Simulation summary

We ran DFT (r2SCAN) on Ca<sub>2</sub>V<sub>2</sub>Ni<sub>11</sub>Pd (space group I4/mmm, No. 139) (at 4 GPa) and found that its cell volume per atom is 12.3 Å³ per atom.
We ran PET-OMat-S (machine-learned potential) on FeCoPtNi<sub>5</sub> (space group Pmm2, No. 25) and found that its cell volume per atom is 11.6 Å³ per atom.
When SnZn4S3Se2 (space group Imm2) is calculated with hybrid DFT (HSE06), the cell volume per atom is 23.5 Å³ per atom.
We ran DFT (r2SCAN) on Mn<sub>8</sub>Ga (space group I4/mmm, No. 139) (remark: doubtful: a missing or small moment may come from starting with too little spin, or none) and found that its cell volume per atom is 10.9 Å³ per atom.
As measured, HfNi2 (Fd-3m) has a volume of 13.72 Å³/atom (diffraction). When C15 HfNi<sub>2</sub> (space group Fd-3m, No. 227) is calculated with DFT (r2SCAN), the cell volume per atom is 13.5 Å³ per atom.
We ran SevenNet-l3i5 (machine-learned potential) on BaHfPb<sub>2</sub>O<sub>6</sub> (space group P4mm, No. 99) (remark: doubtful: it relaxed to a cell whose proportions differ from the given one's by over 8%) and found that its cell volume per atom is 16.3 Å³ per atom.
We ran DFT (PBEsol) on Ti<sub>3</sub>Si<sub>4</sub>C<sub>7</sub> (space group R3m, No. 160) (at 3 GPa) and found that its cell volume per atom is 11.2 Å³ per atom.
We ran DFT (r2SCAN) on TiSiC<sub>2</sub> (space group P6<sub>3</sub>mc, No. 186) and found that its cell volume per atom is 11.7 Å³ per atom.